Computed values

| formula | symmetry | case | functional | remark | theoretical smallest direct gap [eV] | lab value |
|---|---|---|---|---|---|---|
| cubic BaZrO$_{3}$ | - | - | HSE06@PBE | - | 5.316 | smallest direct gap 5.3 eV (cubic perovskite, Gamma-Gamma) |
| orthorhombic Pb$_{4}$SSe$_{3}$ | Pmm2 | - | B3LYP | - | 1.440 | - |
| monoclinic SiCO$_{4}$ | P2 | +4.5% isotropic strain within the (001) plane | HSE06@PBE | - | 8.089 | - |
| monoclinic Ge$_{2}$SiN$_{4}$ | Cc | -0.5% isotropic strain within the (001) plane | DFT-PBEsol | - | 2.634 | - |
| BaPbTi2O6 | P4mm | on the lattice of SrPbTi2O6 | DFT-PBEsol | - | 1.914 | - |
| WMo3S5Se3 | Cm | +0.75% biaxial strain in the (100) plane | GFN1-xTB (tight binding) | doubtful: it relaxed to a cell whose proportions differ from the given one's by over 8% | 1.349 | - |
| cubic CdSeO$_{4}$ | F-43m | 1.5 GPa | PBE0 | - | 4.828 | - |
| monoclinic SnCdO$_{2}$ | Cm | with the lattice vectors of SnGeO$_{2}$ | PBE0@PBE | - | 3.088 | - |
| InSe | - | two-dimensional crystal, both in-plane lattice constants changed by +2.4% | DFT-HSE06 | - | 1.843 | - |
| hexagonal AlBN$_{2}$ | P-6m2 | - | PBE+D3 | - | 2.916 | - |
| trigonal AsGa$_{3}$N$_{4}$ | P3m1 | - | rSCAN | - | 0.755 | - |
| anti-Ruddlesden–Popper Ba$_{4}$As$_{2}$O | - | +0.8% isotropic strain within the (100) plane | PBEsol+D3 | - | 0.743 | - |
| 3C-SiC | - | [001] axis strained uniaxially by -2.4% | GW (G0W0@PBE) | - | 5.588 | unstrained SiC (cubic, F-43m): smallest direct gap 6.0 eV (300 K) |
| Ge15Si | Pm | - | HSEsol | - | 0.565 | - |
| tetragonal Ba$_{2}$ZrPbO$_{6}$ | I4/m | - | DFT-HSE06 | - | 3.683 | - |
| w-BN | P63mc | +0.8% biaxial strain in the (11-20) plane | HSE06@PBE | - | 9.902 | BN (hexagonal (h-BN), P63/mmc): smallest direct gap 6.4 eV (film, 300 K, photocurrent spectroscopy) |